hexagonal Zr2HfN3 (space group P-6m2)
functional: DFT-HSE06
density of states within about 0.4 eV of the Fermi level: 0.197 states/eV per atom

beta-SrBr2 (space group Fm-3m)
functional: DFT-PBEsol
volume: 32.5 Å³/atom
observed: SrBr2 (P4/n): volume = 32.22 Å³/atom (diffraction)

AlB2-type HfB2, uniaxial [11-20] strain of +3%, laterally clamped
functional: DFT-PBEsol
lowest optical phonon at the zone centre (negative if imaginary): 424.2 cm⁻¹

hexagonal YTeH (space group P-6m2)
functional: DFT-PBEsol
remark: without LO-TO splitting
highest zone-center phonon: 908 cm-1

Cs5ClI4 (space group Immm)
functional: DFT-r2SCAN
remark: doubtful
hole mass (harmonic mean over directions): 1.588 m_e

CaB2Te4 (space group Cccm)
functional: r²SCAN+rVV10
volume: 26.3 Å³/atom

orthorhombic Pb5S2Se3 (space group Immm)
functional: DFT (LDA)
remark: doubtful: it includes the strain energy of another functional's geometry
formation energy: -0.56 eV/atom

tetragonal K2RbNaOI2 (space group I4mm)
functional: SevenNet-l3i5 (machine-learned potential)
shear modulus (Hill average): 3.58 GPa
Young's modulus (Hill average): 9.90 GPa
elastic constant C11: 24.95 GPa
elastic constant C12: 6.45 GPa
elastic constant C13: 8.86 GPa
elastic constant C33: 26.09 GPa

tetragonal TiNbC (space group P4/nmm)
functional: HISS
calculated band gap: 0.00 eV

tetragonal MgCaPH (space group P4/nmm)
functional: DFT-PBEsol
elastic Debye temperature: 472.4 K

tetragonal Ti2LaBaO5 (space group P4/mmm)
functional: DFT-PBEsol
elastic constant C33: 210.8 GPa
elastic constant C44: 78.77 GPa
Poisson's ratio (Hill average): 0.268
longitudinal speed of sound in a polycrystal: 6.671 km/s
transverse speed of sound in a polycrystal: 3.754 km/s
elastic Debye temperature: 526.5 K

TaTi3C2N2 (space group I4/mmm)
functional: mBEEF
calculated band gap: 0.00 eV

Ga7P6As (space group R3m)
functional: DFT-r2SCAN
formation energy: -0.51 eV/atom

A15 Fe, biaxially strained by -1.2% in the (001) plane
functional: PBEsol+SOC
density of states within about 0.2 eV of the Fermi level: 1.194 states/eV per atom
largest orbital moment on one atom, in size: 0.052 μB

orthorhombic AlSc6N7 (space group Immm), biaxially strained by -0.8% in the (001) plane
functional: HSE12s
calculated smallest direct gap: 1.570 eV
energy relative to the unstrained cell: 2.367 meV/atom
mean in-plane stress, positive in tension: -4.422 GPa

tetragonal FeTa5 (space group P4/mmm), biaxially strained by +1.2% in the (100) plane
functional: HSEsol
magnetic moment: 0.06 μB/atom